Calculated properties

Crystal	Space group	System	measured	Theory	Remark	Calculated band gap [eV]
BiAlSb<sub>2</sub>S<sub>6</sub>	#160	-	-	SCAN	-	0.95
CsRbK2I4	P2/m	at 1 GPa	-	B1WC	-	4.97
magnesium germanium nitride (MgGeN<sub>2</sub>)	#156	uniaxial [0001] strain of -3%	MgGeN2 (Pna21): band gap 4.28 eV (film, optical transmittance)	HSE	-	1.47
TaTiFe4	F-43m	-	-	HSE	doubtful	0.00
SnHf<sub>4</sub>O<sub>9</sub>	#5	-	-	HSE	-	4.71
AlInSi2O7	C2	-	-	r2SCAN+rVV10	-	4.27
Al3BN4	P-43m	at 3 GPa	-	RS-DDH	-	5.17
Ga<sub>3</sub>Al<sub>3</sub>Sb<sub>5</sub>As	#156	-	-	DD-RSH-CAM	-	0.59
LaPtSn	P-6m2	-3.6% biaxial strain in the (11-20) plane, other dimensions held	-	rMS-RPBEl	-	0.00
Ga2Al2N3P	P3m1	on the lattice of In2Al2N3P	-	HSE	-	0.00
Cs2AgAuCd2Se4	C2/m	-	-	DD-r2SCANH	-	3.30
Mg<sub>2</sub>ZnO<sub>3</sub>	#164	using the Mg<sub>2</sub>CdO<sub>3</sub> cell parameters	-	DD-r2SCANH	-	5.46